DFT results

Task: estimate the GGA-PBEsol result for orthorhombic Ag3Sn.
Answer: unit cell dimension a 4.787 angstrom, lattice parameter b 5.925 angstrom, lattice parameter c 5.123 angstrom, mass per unit volume 10.11 g/cm^3, mean distance to the closest neighbouring atom 2.917 angstrom and minimum first-shell coordination distance d_min of Ag 2.909 angstrom
In the lab, it shows a = 4.78, b = 5.968, c = 5.184 Å (diffraction, on the paper's own axes) and a density of 9.83 g/cm³ (aged filings).

Q: What does r²SCAN give for K2Li8TaNbO10 (space group P1)?
A: The hole conductivity effective mass (directional harmonic mean) is 2.241 m0.